Computed values

With PBEsol, we obtain for the strontium mercury germanide SrHg4Ge3 (P4/mmm, no. 123) (remark: without LO-TO splitting) a highest zone-center phonon frequency of 223 cm-1.

With PET-OMat-S (machine-learned potential), we obtain for the nickel beryllium zinc sulfide NiBeZn2S4 (I-42m, no. 121) (remark: without LO-TO splitting) a highest zone-center phonon frequency of 493 cm-1.

Calculations on La4BiAs2Te (P2/m) with HSE06 (remark: without LO-TO splitting) yield a highest zone-center phonon frequency of 163 cm-1.

Calculations on the manganese cobalt fluoride MnCoF6 (R-3, no. 148) with r2SCAN (remark: not the ground state; without LO-TO splitting) yield a highest zone-center phonon frequency of 580 cm-1.

Calculations on Mg3CuO4 (Cmmm) with MACE-MPA-0 (machine-learned potential) (remark: without LO-TO splitting) yield a highest zone-center phonon frequency of 513 cm-1.

Calculations on the Ir-Cu-Al compound Ir2CuAl4 (R-3m, no. 166) with SevenNet-0 (machine-learned potential) (remark: without LO-TO splitting) yield a highest zone-center phonon frequency of 292 cm-1.

Calculations on the Ti-Hf-Cr compound TiHfCr (Imma, no. 74) with MACE-MPA-0 (machine-learned potential) (remark: without LO-TO splitting) yield a highest zone-center phonon frequency of 242 cm-1.

With HSE06, we obtain for the Ta-Pd-Ni compound Ta3PdNi2 (P4/mmm, no. 123) (remark: without LO-TO splitting) a highest zone-center phonon frequency of 226 cm-1.

With SevenNet-l3i5 (machine-learned potential), we obtain for the Mn-W-Co compound MnW3Co8 (P-4m2, no. 115) (remark: without LO-TO splitting) a highest zone-center phonon frequency of 412 cm-1.

Calculations on Pb3Mg3S2Se4 (Cm) with SevenNet-l3i5 (machine-learned potential) (remark: without LO-TO splitting) yield a highest zone-center phonon frequency of 306 cm-1.

Calculations on CNNaO (R3m, no. 160) (-1.2% biaxial strain in the (0001) plane) with PBEsol (remark: without LO-TO splitting) yield a highest zone-center phonon frequency of 2275 cm-1.

Calculations on the calcium vanadium manganese phosphide CaVMnP2 (I-4m2, no. 119) with r2SCAN (remark: doubtful; without LO-TO splitting) yield a highest zone-center phonon frequency of 359 cm-1.

With SevenNet-0 (machine-learned potential), we obtain for the lutetium oxide Lu3O8 (P-62m, no. 189) (remark: without LO-TO splitting) a highest zone-center phonon frequency of 821 cm-1.

In the lab, SiO2 (P3221) shows a highest zone-centre phonon of 1157 cm⁻¹ (1.5 K, infrared reflectivity fit). Calculations on α-quartz silica (P3_221, no. 154) with PBEsol (remark: without LO-TO splitting) yield a highest zone-center phonon frequency of 1134 cm-1.

Calculations on the magnesium lutetium oxide Mg2Lu2O5 (P6_3/mmc, no. 194) with MACE-MPA-0 (machine-learned potential) (remark: without LO-TO splitting) yield a highest zone-center phonon frequency of 635 cm-1.

Calculations on the yttrium scandium thallium selenide YScTl2Se4 (P2/m, no. 10) with PET-OMAD-S (machine-learned potential) (remark: without LO-TO splitting) yield a highest zone-center phonon frequency of 232 cm-1.